Simulation summary

cubic PtCu in Pm-3m by HSE06 hybrid DFT (remark: without LO-TO splitting) -> ω_max(Γ) 213 cm⁻¹
trigonal Be3Cd3SeTe5 in P3m1 by DFT-LDA -> average volume per atom 26.3 Å^3/atom
orthorhombic Zr4N3 in Cmmm by DFT (PBEsol) -> density of states N(E) averaged over approximately EF ± 0.2 eV 0.381 states/eV per atom
tetragonal Al8Ga in I4/mmm by DFT (PBEsol) -> min. optical phonon freq. at Γ (imag. as negative) 104.5 cm⁻¹
rhombohedral Ga3In2S2 in R-3m by DFT-LDA -> calculated bandgap 0.00 eV
hexagonal BaPbSe2 in P63/mmc, on the lattice of BaCaSe2 by WC -> calculated bandgap 1.18 eV
Ge5Si3 in Cm by r2SCAN meta-GGA -> unit-cell parameter a 13.07 Å, b-axis length 3.947 Å, cell length c 6.825 Å, theoretical density 4.285 g/cm^3, average distance from each atom to its closest neighbor 2.404 Å, conventional-cell β 100.1 deg
rhombohedral Mg2SbN in R-3m, on the lattice of Mg2BiN by HSE06 hybrid DFT -> calculated bandgap 0.00 eV
monoclinic MoGeO2 in C2/m by DFT (PBEsol) (remark: doubtful: it relaxed to a cell whose proportions differ from the given one's by over 8%) -> density of states N(E) averaged over approximately EF ± 0.2 eV 0.336 states/eV per atom, Fermi velocity averaged over the Fermi surface 6.188 10⁵ m/s, polycrystalline shear modulus in the Voigt-Reuss-Hill approximation 82.99 GPa, Young's modulus (Voigt–Reuss–Hill average) 212.2 GPa, single-crystal elastic constant C11 308.1 GPa, single-crystal elastic constant C12 113.0 GPa
SrCd2TeO6 in R-3 by r2SCAN meta-GGA -> electron effective mass m* 0.31 m_e
tetragonal HfRu2Cd in P4/mmm by PET-OMat-S (machine-learned potential) -> average volume per atom 16.7 Å^3/atom
Li2O in Fm-3m, +4.5% uniaxial strain along [111] by HSE06@PBE -> calculated bandgap 6.57 eV [measured: unstrained Li2O (Fm-3m): optical gap = 6.6 eV (optical absorption)]
orthorhombic BaAg2ZnSn in Imm2 by DFT (PBEsol) -> min. optical phonon freq. at Γ (imag. as negative) 51.38 cm⁻¹
tetragonal Sr2CdO3 in I4/mmm, at 8 GPa by B3PW91 -> calculated bandgap 3.44 eV
CuBTe2 in I-42d by DFT (PBEsol) (remark: doubtful) -> electron effective mass m* 0.42 m_e
monoclinic YInGaAlAs4 in Pm by optPBE-vdW -> average volume per atom 27.9 Å^3/atom
tetragonal SrZrN2 in P4/nmm by PET-OMat-S (machine-learned potential) -> average volume per atom 17.2 Å^3/atom
monoclinic Ag3As11 in Cm, +1% biaxial strain in the (001) plane by r2SCAN meta-GGA -> min. optical phonon freq. at Γ (imag. as negative) 36.97 cm⁻¹
tetragonal Sr4PBiO in I4mm by DFT-LDA -> average volume per atom 27.7 Å^3/atom
MnFePtGa in F-43m by DFT (PBEsol) -> calculated bandgap 0.00 eV
orthorhombic Mg2Sn4S5Se in Pmm2 by vdW-DF -> average volume per atom 25.2 Å^3/atom
trigonal CsLiCdO2 in P3m1 by DFT (PBEsol) -> formation enthalpy -1.29 eV/atom
anti-CdI2-type Ta2C by r2SCAN meta-GGA -> unit-cell parameter a 3.110 Å, cell length c 4.943 Å, theoretical density 14.99 g/cm^3, average distance from each atom to its closest neighbor 2.189 Å [measured: a = 3.104, c = 4.939 Å (anti-CdI2 type, neutron powder diffraction), density = 15.1 g/cm³ (298 K)]
monoclinic NaAgF2 in P21/m by SOGGA -> formation enthalpy -1.75 eV/atom
Ga2AlBN4 in P-42m by PET-OMAD-S (machine-learned potential) -> formation enthalpy -0.82 eV/atom
monoclinic ZnAgGaTe3 in Cm by HSE06 hybrid DFT (remark: doubtful) -> mh* (harmonic average over directions) 0.235 m_e
tetragonal Ba2HfS2Te2 in I4/mmm by r2SCAN meta-GGA -> calculated bandgap 0.52 eV
monoclinic Co2Fe3 in C2/m, -1.2% biaxial strain in the (001) plane by DFT (PBEsol) -> density of states N(E) averaged over approximately EF ± 0.2 eV 0.828 states/eV per atom, spin polarization P close to the Fermi level -50.27 %, maximum local spin moment 2.561 μ_B, strain energy 4.617 meV per atom, average in-plane normal stress (+ tensile, − compressive) -5.702 GPa
Ni2In-type MnPtGa by r²SCAN+rVV10 -> density of states N(E) averaged over approximately EF ± 0.2 eV 0.307 states/eV per atom, spin polarization P close to the Fermi level -1.52 %, maximum local spin moment 4.092 μ_B
monoclinic In5GaAsPSb4 in Cm, +0.5% uniaxial strain along [100] by PET-MAD-S 1.6 (machine-learned potential) -> min. optical phonon freq. at Γ (imag. as negative) 37.24 cm⁻¹
tetragonal AgBO2 in I-42d by r²SCAN+rVV10 (remark: doubtful: two programs disagree under rev-vdW-DF2) -> energy relative to the C2/m phase 11.36 meV per atom
tetragonal Al2BP2As in I-4m2 by DFT (PBEsol) (remark: without LO-TO splitting) -> ω_max(Γ) 628 cm⁻¹